DFT results

1. chromium thiobromide, 2D sheet, -2.4% uniaxial strain in its plane, at right angles to a shortest lattice vector: HSE06 computed E_gap 1.81 eV
2. W3MoO12 (space group Amm2), -2.4% uniaxial strain along [010]: PBE (remark: doubtful) hole effective mass (harmonic mean over directions) 1.643 m_0
3. ordered CuIn₀.₅Ga₀.₅Se₂ (space group I-42m), +2.25% uniaxial strain along [001], other dimensions held: PBE average nearest-neighbor distance 2.491 Å, shortest In–neighbor distance in the first coordination shell 2.667 Å, maximum first-shell bond length around indium 2.667 Å
4. Pb₂VO₂F₅ (space group P-1): PBE+U net magnetization 0.00 μB per atom
5. ordered InP₀.₆As₀.₄ (space group Cm): PET-OMAD-S (machine-learned potential) mean atomic volume 26.5 Å³ per atom
6. VN (space group Fm-3m), at 10 GPa: PET-OMAD-S (machine-learned potential) mean atomic volume 8.2 Å³ per atom [experiment: VN (Fm-3m) at ambient pressure: volume 8.82 Å³/atom (293 K, diffraction)]
7. IrNiGe₂ (space group Pmn2₁): PBEsol maximum first-shell bond length around germanium 2.590 Å
8. PbHgS₂ (space group P3m1): PET-OMat-S (machine-learned potential) elastic modulus C11 49.20 GPa, elastic modulus C12 29.05 GPa, elastic modulus C13 26.62 GPa, elastic modulus C33 45.78 GPa, elastic modulus C44 -7.45 GPa